Computed values

Hf3SiO8 (space group No. 10), under an applied pressure of 8 GPa
functional: GGA-PBEsol
calculated smallest direct gap: 3.099 eV

Rb3BiCl6 (space group Fm-3m), on the lattice of Cs3BiCl6
functional: HSE06@PBE
calculated smallest direct gap: 4.895 eV

Cs2FI (space group P4/mbm)
functional: rSCAN
calculated smallest direct gap: 3.692 eV

PbSiP2 (space group R3m), +1.6% biaxial strain in the (0001) plane, other dimensions held
functional: PBE+D3
calculated smallest direct gap: 0.722 eV

HfCl4 (space group No. 13), -1% axial strain in the [001] direction
functional: HSE06@PBE
calculated smallest direct gap: 5.498 eV

AgAsO3 (space group No. 160)
functional: GW (G0W0 from PBE)
calculated smallest direct gap: 2.474 eV

H2GeMoO6 (space group No. 148), in the H2SnMoO6 lattice
functional: HSE
calculated smallest direct gap: 2.767 eV

Hf2N2S (space group No. 164)
functional: HSE06@PBE
calculated smallest direct gap: 3.074 eV

CdZn5S6 (space group P3m1), +2% biaxial strain in the (0001) plane
functional: HSE06@PBE
calculated smallest direct gap: 2.523 eV

ordered Cd0.2Hg0.2Zn0.6Te (space group No. 8)
functional: HSE06@PBE
calculated smallest direct gap: 1.448 eV

wurtzite Si0.5Ge0.5 (space group No. 186)
functional: GW (G0W0 from PBE)
calculated smallest direct gap: 1.053 eV

YF3 (space group No. 221)
functional: r²SCAN
calculated smallest direct gap: 8.402 eV

Mg2CdZnO4 (space group Pm)
functional: GGA-PBEsol
calculated smallest direct gap: 1.115 eV

Pb3S2Se (space group I4/mmm), +2.4% biaxial strain in the (001) plane
functional: GGA-PBE
calculated smallest direct gap: 0.551 eV

ordered Mg0.5Zn0.5O (space group No. 156), -1.5% biaxial strain parallel to (0001)
functional: GGA-PBE
calculated smallest direct gap: 1.726 eV
experiment: Mg0.5Zn0.5O (alloy, P63mc): band gap = 4.5 eV (film)

ordered Sr0.5Ca0.5F2 (space group No. 166), +3% biaxial strain parallel to (0001)
functional: GGA-PBE
calculated smallest direct gap: 6.762 eV